Calculated properties

Task: estimate the SCAN result for brucite MDH.
Answer: compression modulus 58 GPa
In experiments on Mg(OH)2 (P-3m1), the bulk modulus is 39.6 GPa (brucite).

Q: What does LDA give for cubic Laves phase Al2Gd?
A: The average volume per atom is 19.4 Å³/atom.

Q: What does r2SCANh give for rutile titanium(IV) oxide (r2SCAN-optimized structure)?
A: The calculated bandgap is 3.07 eV.
As measured, it has a band gap of 3.0 eV (rutile).

Task: estimate the PBE+D3 result for ZrCuCsS3 (Cmcm).
Answer: average volume per atom 23.2 Å³/atom

Q: What does r2SCAN0 give for Gd-211 (Gd-211)?
A: The formation enthalpy is -2.96 eV atom⁻¹.

Task: estimate the PET-OMATPES (a learned potential that was trained on r2SCAN), at its own relaxed structure and not DFT's result for Heusler Ru2MnGa (Fm-3m).
Answer: average volume per atom 13.3 Å³/atom

Task: estimate the MS2 result for diantimony pentoxide (C2/c).
Answer: average volume per atom 11.7 Å³/atom
Experimentally, it has a volume of 11.37 Å³/atom (diffraction).

Q: What does r2SCAN+D3 give for alpha-disodium tetraborate (P-1)?
A: The formation enthalpy is -2.54 eV atom⁻¹.
Experiment gives it a formation enthalpy of -3291 kJ/mol, or -2.624 eV/atom (triclinic, 298 K).

Q: What does r2SCANh give for AlNaGe (P4/nmm)?
A: The cell parameter a is 4.153 Å and the c is 7.330 Å.
When it is measured, a = 4.163, c = 7.415 Å (anti-PbFCl type, single crystal, single-crystal XRD).

Task: estimate the HISS result for zinc-blende gallium monophosphide (r2SCAN-optimized structure).
Answer: calculated Eg^dir 3.27 eV
Measurements on it find a smallest direct gap of 2.78 eV (zincblende, 300 K, at zone centre).

Q: What does rev-vdW-DF2 give for α-silver gallate?
A: The effective isotropic shear modulus μ is 47.1 GPa, the isotropic modulus of elasticity E is 127 GPa, the Poisson coefficient ν in the isotropic approximation is 0.354, the C11 is 233 GPa, the C12 is 84.0 GPa and the C13 is 74.0 GPa.

Q: What does rVV10 give for diamond cubic Si (Fd-3m)?
A: The νTO(Γ) is 498 cm⁻¹ and the zone-center LO phonon frequency is 498 cm⁻¹.
In the lab, it shows a zone-centre TO phonon of 518 cm⁻¹ (diamond, k = 0) and a zone-centre LO phonon of 518 cm⁻¹ (300 K).

Task: estimate the optB86b-vdW result for Cu3N (Pm-3m).
Answer: average volume per atom 13.8 Å³/atom
Measurements on it find a volume of 13.87 Å³/atom (diffraction).

Q: What does vdW-DF3-opt2 give for zinc-blende aluminium nitride?
A: The cell parameter a is 4.386 Å.
Experimentally, AlN (F-43m) has a = 4.38 Å (zincblende, metastable polytype).

Task: estimate the HSE06+D3 result for KZn4B3O9 (P2/c).
Answer: formation enthalpy -2.06 eV atom⁻¹

Q: What does r2SCAN+D3 give for Mn3B4 (Immm)?
A: The Mn spin moment is 2.42 μB.
Measurements on it find an ordered moment of 2.92 μB (powder, for Mn, Mn at 2(c) site, neutron diffraction).